When TaMnSe₅ (space group P2₁/m) (+1.5% uniaxial strain along [010]) is calculated with EV93 (remark: not the ground state), the electronic DOS in a window of about ±0.4 eV centered on the Fermi energy is 0.301 states/eV per atom, the spin polarization near the Fermi level is 60.47 % and the largest on-site spin moment is 3.621 μB.

When AgMnPO₅ (space group P1̄) is calculated with MACE-MPA-0 (machine-learned potential), the bulk modulus is 43 GPa.

When Cu2CdSiS4 (space group Ama2) is calculated with r2SCAN+SOC (remark: doubtful: it includes the strain energy of another functional's geometry), the E_f is -0.5 eV per atom.

We ran HSE06 on Ge2SiN4 (space group I-42d) (+2% uniaxial strain along [001]) and found that its unit-cell parameter a is 6.660 Å, its length of lattice vector c is 6.723 Å, its crystal density is 5.109 g cm⁻³, its average nearest-neighbour interatomic distance is 1.771 Å, its minimum distance from Ge to its nearest neighbors is 1.842 Å and its largest Ge–ligand distance in the first coordination shell is 1.847 Å.

When FeRh₄ZnIn₂ (space group P4/mmm) is calculated with rVV10, the E_f is -0.3 eV per atom.

When CdTiSeO6 (space group P-31c) (on the lattice of CdTiTeO6) is calculated with PBEsol, the CBM effective mass is 0.46 mₑ.

We ran r²SCAN on YScGaN₃ (space group Imm2) (at 7.5 GPa) and found that its hole effective mass (harmonic mean over directions) is 0.502 mₑ.

We ran optB88-vdW on wolframite-type NiMoO₄ and found that its net magnetic moment μ is 0.3 Bohr magnetons per atom.

When Ta₆WPd (space group I4/mmm) is calculated with HSE06, the electronic DOS in a window of about ±0.2 eV centered on the Fermi energy is 0.425 states/eV per atom, the G_VRH is 86.48 GPa, the Young's modulus (Voigt–Reuss–Hill average) is 229.7 GPa, the C11 is 366.0 GPa, the C12 is 160.2 GPa and the C13 is 177.5 GPa.

When CdFeRh₄Al₂ (space group P4/mmm) is calculated with PBEsol, the atomic volume is 14 Å³ per atom.

When SrCaFeGeO₆ (space group P4/nmm) is calculated with r²SCAN, the net magnetic moment μ is 0.4 Bohr magnetons per atom.

When KAg3ZrSe2S2 (space group Cmm2) (+2% biaxial strain in the (001) plane) is calculated with GLLB-SC, the hole effective mass (harmonic mean over directions) is 0.928 mₑ.

We ran rVV10 on CBr₂OS (space group P2₁/c) (on the lattice of CCl2OS) and found that its bulk modulus is 26 GPa.

When C14H14N4Se6 (space group P-1) is calculated with r2SCAN+D3(BJ)-ATM, the E_f is 0.0 eV per atom.

We ran r²SCAN on Nb₃MoC₄ (space group I4/mmm) and found that its atomic volume is 11 Å³ per atom.

When Cs₃K₂AuBi₂ (space group R3̄m) is calculated with PBEsol, the atomic volume is 42 Å³ per atom.

We ran PBEsol on AgAuGa₂S₄ (space group P222₁) and found that its CBM effective mass is 0.08 mₑ.

When Sn₄Si₉C (space group Cm) (+0.8% uniaxial strain along [001]) is calculated with HSE06, the strain energy is 0.660 meV atom⁻¹ and the uniaxial normal stress (compression negative) is 1.260 GPa.

We ran r²SCAN on NbWCoAl₆ (space group P2) and found that its crystal density is 6.162 g cm⁻³, its average nearest-neighbour interatomic distance is 2.554 Å, its unit-cell parameter a is 4.788 Å, its lattice parameter b is 6.693 Å, its length of lattice vector c is 4.804 Å and its β (conventional cell) is 119.4 °.

When Ra₂Sr₂SiGe (space group P4̄m2) (on the lattice of Ba2Sr2SiGe) is calculated with PBEsol, the G_VRH is 11.23 GPa, the Young's modulus (Voigt–Reuss–Hill average) is 29.57 GPa, the C11 is 40.81 GPa, the C12 is 25.73 GPa, the C13 is 13.70 GPa and the C33 is 54.42 GPa.

When Eu₂PBr (space group R3̄m) (-1% uniaxial strain along [11-20]) is calculated with SevenNet-0 (machine-learned potential), the atomic volume is 29 Å³ per atom. Measurements on unstrained Eu2PBr (R-3m) find a volume of 30.39 Å³/atom (diffraction).

We ran PBEsol on In₃Ga₄AlAs₈ (space group Pm) (+1% biaxial strain in the (010) plane) and found that its atomic volume is 25 Å³ per atom.

When Sc₂Fe₄SiGeC₂ (space group Amm2) is calculated with PBEsol, the atomic volume is 12 Å³ per atom.

When SiH₄ (space group I4̄3m) is calculated with r2SCAN0, the calculated direct band gap is 9.366 eV and the median optical excitation energy is 10.91 eV.

When Pb₂CdSnTe₄ (space group Cccm) (-0.8% uniaxial strain along [100]) is calculated with r²SCAN, the atomic volume is 32 Å³ per atom.

We ran PBEsol on CrPt₆P (space group P4/mmm) and found that its crystal density is 17.80 g cm⁻³, its average nearest-neighbour interatomic distance is 2.734 Å, its unit-cell parameter a is 3.866 Å, its length of lattice vector c is 7.823 Å and its average of the 12 shortest interatomic distances from the P site is 2.753 Å.

We ran PBEsol on WCo₅ (space group Cmmm) and found that its electronic DOS in a window of about ±0.2 eV centered on the Fermi energy is 1.276 states/eV per atom, its spin polarization near the Fermi level is -25.58 % and its largest on-site spin moment is 0.980 μB.

When Ir₂Ni₄In₂C (space group P4/mmm) is calculated with MACE-MPA-0 (machine-learned potential) (remark: without LO-TO splitting), the highest phonon wavenumber at q = 0 (without LO–TO splitting) is 600 cm⁻¹.

When CoPd₂ (space group Immm) (spins up-up-down-down) is calculated with r²SCAN, the net magnetic moment μ is 0.0 Bohr magnetons per atom.

We ran r2SCAN+D3(BJ) on C₅₀H₆₀N₄S₂ (space group P1̄) and found that its atomic volume is 9 Å³ per atom. When it is measured, the volume is 9.71 Å³/atom (293 K, diffraction).

We ran PET-MAD-S 1.6 (machine-learned potential) on Sc4SiGeS2 (space group Cmmm) (remark: without LO-TO splitting) and found that its highest phonon wavenumber at q = 0 (without LO–TO splitting) is 335 cm⁻¹.

When CuAgSbO₃ (space group Pc) is calculated with HSE12s+SOC, the CBM effective mass is 1.64 mₑ.